Simulation summary

Calculations on L12 TiPt3 (Pm-3m) with PBEsol+DMFT yield a largest local d moment surviving at long times in the paramagnet of 0.103 μ_B, a max. d-shell μ_inst of 1.554 μ_B and an effective mass enhancement of 1.087.
Calculations on monoclinic Zr2MoWSe8 (Pm) (1:1 superlattice) with r2SCAN+rVV10 yield an average DOS within approximately ±0.4 eV of the Fermi level of 0.497 states/eV per atom.
Calculations on orthorhombic BeMg2SSe2 (Imm2) with HSE06 yield a heat of formation of -1.23 eV atom⁻¹.
With vdW-DF-cx, we obtain for Ir2GaSn (P-6m2) (remark: doubtful: it includes the strain energy of another functional's geometry) a heat of formation of -0.06 eV atom⁻¹.
With WC, we obtain for orthorhombic IrCd4 (Ccce) an average DOS within approximately ±0.4 eV of the Fermi level of 0.448 states/eV per atom.
Calculations on monoclinic Ag2SnAsP (P2/c) (2:2 superlattice) with r²SCAN yield a mean atomic volume of 20.6 Å³ per atom.
With PBEsol, we obtain for monoclinic Y4O (C2/c) a mean atomic volume of 27.3 Å³ per atom.
Calculations on Pt3Au (Pm-3m) with vdW-DF-cx yield a heat of formation of 0.07 eV atom⁻¹.
Calculations on triclinic Ni4AlGaSi2Ge4 (P1) (1:1 superlattice) with PET-OMat-S (machine-learned potential) yield a bulk modulus of 128 GPa.
Calculations on rhombohedral SmScAs2 (R-3m) with HSE06 yield a computed VBM–CBM gap of 0.00 eV.
With MACE-MPA-0 (machine-learned potential), we obtain for cubic Ni3Li (Pm-3m) a Hill shear modulus of 51.89 GPa, a Young's modulus (Voigt–Reuss–Hill average) of 137.5 GPa, a second-order elastic constant C11 of 160.6 GPa, a second-order elastic constant C12 of 115.7 GPa, a second-order elastic constant C44 of 89.92 GPa and a highest Gamma-point phonon wavenumber of the calculated cell of 469.3 cm^-1.
Calculations on monoclinic Pd6CuAuIn2 (C2) (1:1 superlattice) with PBEsol yield a mean atomic volume of 15.4 Å³ per atom.
Calculations on trigonal manganese disulphide (P-3m1) with LDA (VWN) yield an average DOS within approximately ±0.4 eV of the Fermi level of 0.504 states/eV per atom, a degree of spin polarisation around EF of -27.81 % and a maximum spin magnetic moment on a single atom of 2.739 μ_B. When MnS2 (pyrite, Pa-3) is measured, the ordered moment is 5 μB (for Mn).
With r2SCAN+D3(BJ), we obtain for monoclinic MgCdScN (P2/c) (2:2 superlattice) a mean atomic volume of 17.6 Å³ per atom.
Calculations on Al2SeSBrCl (Pm) (1 + 1 superlattice) with rev-vdW-DF2 yield an electron effective mass of 0.29 m0.
Calculations on Ti6NiPt (F4132) (2 + 2 superlattice) with r²SCAN yield a heat of formation of -0.43 eV atom⁻¹.
Calculations on trigonal Mg4NiPdAl2 (P-3m1) (2:2 superlattice) with HSE06 yield a mean atomic volume of 17.4 Å³ per atom.
Calculations on cubic MnVFeSi (F-43m) (1:1 superlattice) with PBEsol+DMFT (remark: not the ground state) yield a computed VBM–CBM gap of 0.00 eV.
Calculations on trigonal Ag4PtAu (P-3m1) (1:1 superlattice) with PET-MAD-S 1.6 (machine-learned potential) yield a heat of formation of -0.03 eV atom⁻¹.
With PBEsol, we obtain for Hf4Os2Al3In3 (P-6m2) (1 + 1 superlattice) a mean atomic volume of 18.0 Å³ per atom.
Calculations on monoclinic BaCaZn2Bi2H2 (Pm) (1:1 superlattice) with r²SCAN yield an orientationally averaged effective hole mass (harmonic average) of 0.107 m0.
Calculations on trigonal Cs2MoI3Br3 (P3m1) (1:1 superlattice) with AM05 yield an average DOS within approximately ±0.4 eV of the Fermi level of 0.434 states/eV per atom, a degree of spin polarisation around EF of 94.30 % and a maximum spin magnetic moment on a single atom of 1.753 μ_B.
With SOGGA, we obtain for trigonal Pd2Ga3 (P-3m1) an average DOS within approximately ±0.4 eV of the Fermi level of 0.277 states/eV per atom.
Calculations on chalcopyrite copper gallium selenide with PET-OMAD-S (machine-learned potential) yield a mean atomic volume of 21.5 Å³ per atom. Measurements on it find a volume of 21.76 Å³/atom (293 K, diffraction).
Calculations on tetragonal LaYZn2As2O2 (P4mm) (1:1 superlattice) with r²SCAN yield an onset of the high-absorption region (α ≥ 10/μm) of 2.624 eV, a R(589 nm) of 31.31 %, a real refractive index (589 nm) of 3.541, an optical constant k at λ = 589 nm of 0.045, a real refractive index (193 nm) of 1.456 and an optical constant k at λ = 193 nm of 1.882.
Calculations on ScInN2 (P-4m2) (1 + 1 superlattice) with PBEsol yield an orientationally averaged effective hole mass (harmonic average) of 1.111 m0, a Hill shear modulus of 44.19 GPa, a Young's modulus (Voigt–Reuss–Hill average) of 120.0 GPa, a νH of 0.358, a longitudinal wave speed cL in a polycrystal of 6.170 km s⁻¹ and a polycrystalline transverse sound velocity of 2.901 km s⁻¹.
With PET-OMAD-S (machine-learned potential), we obtain for monoclinic Sc3BiSbTe (P2/m) (1:1 superlattice) a mean atomic volume of 25.0 Å³ per atom.
Calculations on tetragonal TaZn2Tl (P4/mmm) with SevenNet-l3i5 (machine-learned potential) yield a bulk modulus of 95 GPa.
With LAK, we obtain for Ag4Si2TeSSe4 (Cm) (1 + 1 superlattice) (remark: doubtful: it includes the strain energy of another functional's geometry) a heat of formation of -0.32 eV atom⁻¹.
Calculations on tetragonal Sc4Hf2TlIn (P4/mmm) (3:3 superlattice) with r²SCAN yield a heat of formation of -0.23 eV atom⁻¹.
With WC, we obtain for BiSbTe2Se2 (Cm) (1 + 1 superlattice) (remark: doubtful: the gap is so narrow that the bands may be inverted) an electron effective mass of 0.18 m0.
With r²SCAN, we obtain for rhombohedral Ti3Ag3Pt2 (R-3m) (2:2 superlattice) a heat of formation of -0.33 eV atom⁻¹.